orthorhombic Ag4Ni (space group Immm) | hybrid DFT (HSE06) | average DOS within approximately ±0.2 eV of the Fermi level: 0.294 states/eV per atom
Pb4Sn2S3Se3 (space group Cm) | DFT (r2SCAN) | hole effective mass m_h* harmonically averaged over directions: 0.161 mₑ
Ca2SnO4 (space group Pbam), +2% biaxial strain in the (100) plane | HSE06+BSE | 589 nm refractive index with excitonic contributions included: 2.035
cubic Ba2CoO6P (space group Fm-3m), keeping the Sr2CoPO6 lattice | DFT (PBEsol) | elastic stiffness c44: 156.9 GPa | maximum atom-resolved spin moment: 2.784 μB | Poisson's ratio (Hill): 0.303 | aggregate compressional wave velocity V_P: 7.324 km/s | polycrystalline transverse sound velocity: 3.891 km/s | Debye characteristic temperature from elastic data: 592.1 K
orthorhombic C14H8N2Se3 (space group Pca21) | PET-OMat-S+D3(BJ) (machine-learned potential) | mean atomic volume: 12.3 Å³/atom [observed: volume 12.67 Å³/atom (296 K, diffraction)]
monoclinic Ag5Au2 (space group C2/m), -1% equibiaxial strain in (100) | SCAN+rVV10 | average DOS within approximately ±0.2 eV of the Fermi level: 0.262 states/eV per atom
trigonal S7TeTiW3 (space group P3m1) | optB86b-vdW | mean atomic volume: 19.0 Å³/atom
α-Zn3P2 (space group P42/nmc), -1% biaxial strain in the (001) plane | hybrid DFT (HSE06) | calculated band gap: 1.18 eV [observed: unstrained Zn3P2 (P42/nmc): band gap 1.5 eV]